Computed values

| Crystal | Symmetry | System | Theory | Result | experimental value |
|---|---|---|---|---|---|
| rock-salt lead telluride | Fm-3m, cubic | uniaxial ε_[001] = +2%, ε_⊥ = 0 | GFN1-xTB (tight binding) | energy relative to the unstrained cell 11.28 meV/atom; uniaxial stress, positive in tension 5.756 GPa | - |
| cubic Ba2O6RuZr | Fm-3m, cubic | - | r²SCAN | calculated band gap 0.00 eV | - |
| KFeSe2 | C2/c | -1% biaxial strain in the (001) plane | GGA-PBEsol | largest spin moment on one atom 2.614 μB; energy relative to the unstrained cell 0.649 meV/atom; mean in-plane stress, positive in tension -0.420 GPa | unstrained KFeSe2 (C2/c): ordered moment = 3 μB (powder, for Fe, neutron diffraction) |
| cubic AgAuMgSn | F-43m, cubic | external pressure of 4.5 GPa | r²SCAN | volume 18.4 Å³/atom | - |
| tetragonal Hf3O8Zr | P-42m, tetragonal | -1% isotropic strain within the (001) plane | GGA-PBE | volume 11.1 Å³/atom | - |
| MoFeB2 | Pmc21 | on the lattice of CrFeB2 | RPBE | net moment 0.35 μB/atom | - |
| orthorhombic In2PSb | C222, orthorhombic | - | PET-OMat-S (machine-learned potential) | volume 24.7 Å³/atom | - |
| trigonal Ge2Sc2Te5 | P-3m1, trigonal | - | DFT-LDA | bulk modulus 41 GPa | - |